First-principles data

Compound	Space group	System	Theory	Result	experiment
Al₄GaAs₂Sb₃	I-4m2, no. 119	-	TM	effective mass of electrons 0.29 m0	-
Zn₅BeO₆	P31m, no. 157	-	HSE06	computed E_gap 3.09 eV	-
AuYSi	P-62m, no. 189	-	r²SCAN	cell volume per atom 19.6 Å^3/atom	AuYSi (P63mc): volume = 20.03 Å³/atom (diffraction)
β-cristobalite-type germanium dioxide	I-42d, no. 122	+2.4% strain along [001], no Poisson relaxation	HSE06	computed E_gap 5.80 eV	unstrained GeO2 (rutile, P42/mnm): band gap = 4.68 eV (10 K, optical absorption)